Computed values

Calculations on Nb₅Ta₈ in No. 2 with DFT (r2SCAN) yield a lattice constant a of 5.474 Å, a lattice constant b of 5.479 Å, a lattice constant c of 8.106 Å, a density of 13.54 g/cm³, a mean distance to the nearest neighbour of 2.823 Å and a shortest distance between two atoms of 2.796 Å.
Calculations on a mercury dopant on an antimony site (Hg(Sb)) in CdSb₂Se₄ in No. 12 (1/12 substitution) with r²SCAN+D3(BJ) yield a lattice constant a of 13.43 Å, a lattice constant b of 4.018 Å, a lattice constant c of 7.196 Å, a mean distance from the doped site to its 6 nearest neighbours of 2.974 Å and a change in volume per atom of -3.688 %.
Calculations on Y₅N in No. 166 with DFT (r2SCAN) yield a lattice constant a of 3.537 Å, a lattice constant c of 44.76 Å, a density of 4.709 g/cm³, a mean distance to the nearest neighbour of 2.988 Å and a shortest distance between two atoms of 2.438 Å.
With DFT (r2SCAN), we obtain for an indium dopant on a tin site (In(Sn)) in SnGaAgS₄ in No. 82 (1/5 substitution) a lattice constant a of 5.791 Å, a lattice constant c of 10.15 Å, a mean distance from the doped site to its 4 nearest neighbours of 2.469 Å and a change in volume per atom of 0.125 %.
With DFT (r2SCAN), we obtain for SC16 GaAs in Pa-3 a lattice constant a of 6.961 Å.
With DFT (r2SCAN), we obtain for a gold dopant on an iron site (Au(Fe)) in L12 FeNi₃ (1/8 substitution) a lattice constant a of 3.534 Å, a mean distance from the doped site to its 12 nearest neighbours of 2.569 Å and a change in volume per atom of 1.724 %.
Calculations on AlCl₃ in No. 148 with HSE06+D3 yield a lattice constant a of 5.943 Å, a lattice constant c of 18.09 Å, a density of 2.400 g/cm³, a mean distance to the nearest neighbour of 2.318 Å and a mean spacing of the layers of 6.031 Å. In experiments on AlCl3 (C2/m), the density is 2.44 g/cm³ (288 to 298 K).
Calculations on a germanium dopant on a tin site (Ge(Sn)) in Sn₂V₅Ti in No. 115 (1/8 substitution) with DFT (r2SCAN) yield a lattice constant a of 4.981 Å, a lattice constant c of 4.916 Å, a mean distance from the doped site to its 12 nearest neighbours of 2.672 Å and a change in volume per atom of -1.370 %.
Calculations on Nb2IrPdSi2 in Pmc21 with DFT (r2SCAN) yield a lattice constant a of 3.781 Å, a lattice constant b of 7.355 Å and a lattice constant c of 6.432 Å.
With DFT (r2SCAN), we obtain for a silicon dopant on a sulfur site (Si(S)) in Cu₃AsS₄ in No. 215 (1/16 substitution) a lattice constant a of 5.275 Å, a mean distance from the doped site to its 4 nearest neighbours of 2.357 Å and a change in volume per atom of 0.816 %.
Calculations on a tantalum dopant on an yttrium site (Ta(Y)) (next to 4 P) in Y₄AsP₂ in No. 11 (1/16 substitution) with DFT (r2SCAN) yield a lattice constant a of 3.925 Å, a lattice constant b of 13.33 Å, a lattice constant c of 6.759 Å, a mean distance from the doped site to its 4 nearest neighbours of 2.584 Å and a change in volume per atom of -2.038 %.
With DFT (r2SCAN), we obtain for CdPd₆Pt in No. 123 a lattice constant a of 3.933 Å, a lattice constant c of 8.007 Å, a density of 12.69 g/cm³, a mean distance to the nearest neighbour of 2.780 Å and a mean distance from Cd to its 12 nearest neighbours of 2.815 Å.
With DFT (r2SCAN), we obtain for a scandium dopant on a tantalum site (Sc(Ta)) (site 1 of 2) in TiTa₂SiC₄ in No. 156 (1/8 substitution) a lattice constant a of 3.301 Å, a lattice constant c of 11.05 Å, a mean distance from the doped site to its 4 nearest neighbours of 2.157 Å and a change in volume per atom of 0.737 %.
Calculations on Sn₂AlBa₃O₉ in No. 164 with DFT (r2SCAN) yield a lattice constant a of 5.741 Å and a lattice constant c of 7.041 Å.
With DFT (r2SCAN), we obtain for orthorhombic V₂O₅ in No. 59 a lattice constant a of 3.541 Å, a lattice constant b of 11.52 Å and a lattice constant c of 4.373 Å. As measured, V2O5 (Pmmn) has a = 3.564, b = 11.512, c = 4.368 Å (292 K, diffraction, on the paper's own axes).
With DFT (r2SCAN), we obtain for Pd₄La₃ in No. 148 a lattice constant a of 14.01 Å and a lattice constant c of 5.806 Å.
With hybrid DFT (HSE06), we obtain for Pb substituting for Ge in CaMnGe2O7 in C2 (1 in 6) a lattice constant a of 6.829 Å, a lattice constant b of 8.374 Å, a lattice constant c of 4.790 Å, a mean distance from the doped site to its 4 nearest neighbours of 2.047 Å and a change in volume per atom of 3.708 %.
Calculations on a molybdenum dopant on a tantalum site (Mo(Ta)) in WTaSi in No. 62 (1/8 substitution) with DFT (r2SCAN) yield a lattice constant a of 6.801 Å, a lattice constant b of 3.363 Å, a lattice constant c of 8.033 Å, a mean distance from the doped site to its 15 nearest neighbours of 2.979 Å and a change in volume per atom of -0.497 %.
Calculations on an iron dopant on a tin site (Fe(Sn)) in Sn₃Ti₅ in No. 193 (1/12 substitution) with DFT (r2SCAN) yield a lattice constant a of 7.996 Å, a lattice constant c of 5.409 Å, a mean distance from the doped site to its 11 nearest neighbours of 2.781 Å and a change in volume per atom of -1.556 %.
With DFT (r2SCAN), we obtain for a gold dopant on a mercury site (Au(Hg)) (site 2 of 2) in Hg₃SnSe₄ in No. 121 (1/12 substitution) a lattice constant a of 6.302 Å, a lattice constant c of 12.49 Å, a mean distance from the doped site to its 4 nearest neighbours of 2.596 Å and a change in volume per atom of -1.748 %.
With DFT (r2SCAN), we obtain for a tin dopant on a selenium site (Sn(Se)) in zinc-blende BeSe (1/27 substitution) a lattice constant a of 5.184 Å, a mean distance from the doped site to its 4 nearest neighbours of 2.435 Å and a change in volume per atom of 1.260 %.
With DFT (r2SCAN), we obtain for Au₅PdCa₆ in No. 65 a lattice constant a of 5.078 Å, a lattice constant b of 15.23 Å, a lattice constant c of 7.178 Å, a density of 7.966 g/cm³, a mean distance to the nearest neighbour of 3.087 Å and a shortest distance between two atoms of 3.071 Å.
With DFT (r2SCAN), we obtain for InAgY₄ in No. 123 a lattice constant a of 3.584 Å, a lattice constant c of 13.20 Å, a density of 5.665 g/cm³, a mean distance to the nearest neighbour of 3.204 Å and a shortest distance between two atoms of 3.136 Å.
Calculations on a barium dopant on a calcium site (Ba(Ca)) in ordered Sr₀.₅Ca₀.₅N₂ in No. 5 (with 11.1% barium) with DFT (r2SCAN) yield a lattice constant a of 6.514 Å, a lattice constant b of 4.067 Å, a lattice constant c of 6.707 Å, a mean distance from the doped site to its 10 nearest neighbours of 2.778 Å and a change in volume per atom of 2.310 %.
Calculations on Mn₄NbZr in No. 164 with DFT (r2SCAN) yield a lattice constant a of 5.164 Å, a lattice constant c of 8.451 Å, a density of 6.872 g/cm³, a mean distance to the nearest neighbour of 2.706 Å and a shortest distance between two atoms of 2.550 Å.
With DFT (r2SCAN), we obtain for a tantalum dopant on a manganese site (Ta(Mn)) in Sn₂Mn in No. 140 (1/8 substitution) a lattice constant a of 6.795 Å, a lattice constant c of 5.516 Å, a mean distance from the doped site to its 10 nearest neighbours of 2.881 Å and a change in volume per atom of -0.964 %.
Calculations on ordered Hg₀.₅Zn₀.₅Te in No. 33 with DFT (r2SCAN) yield a lattice constant a of 7.723 Å, a lattice constant b of 8.951 Å and a lattice constant c of 7.357 Å.
Calculations on an iron dopant on a nickel site (Fe(Ni)) in Ni₂GeO₄ in No. 141 (1/8 substitution) with DFT (r2SCAN) yield a lattice constant a of 5.834 Å, a lattice constant c of 8.251 Å, a mean distance from the doped site to its 6 nearest neighbours of 2.087 Å and a change in volume per atom of 0.873 %.
With r²SCAN+D3(BJ), we obtain for a selenium dopant on an iodine site (Se(I)) in PoSbI in No. 12 (1/12 substitution) a lattice constant a of 13.91 Å, a lattice constant b of 4.329 Å, a lattice constant c of 9.392 Å, a mean distance from the doped site to its 2 nearest neighbours of 2.677 Å and a change in volume per atom of -1.107 %.
Calculations on a tin dopant on a gallium site (Sn(Ga)) in GaCsSe₂ in No. 15 (1/8 substitution) with DFT (r2SCAN) yield a lattice constant a of 7.800 Å, a lattice constant b of 12.61 Å, a lattice constant c of 6.296 Å, a mean distance from the doped site to its 4 nearest neighbours of 2.685 Å and a change in volume per atom of 2.169 %.
With DFT (r2SCAN), we obtain for ZrCuGeAs in P4/nmm a lattice constant a of 3.716 Å and a lattice constant c of 9.645 Å. Experiment gives ZrCuGeAs (P4/nmm) a = 3.716, c = 9.564 Å (single crystal, single-crystal X-ray diffraction).
With r²SCAN+D3(BJ), we obtain for NbSe₂ in No. 194 a lattice constant a of 3.472 Å and a lattice constant c of 24.94 Å. In experiments on it, a = 3.44, c = 25.24 Å (4H, phase reported at Nb excess x 0.05-0.17).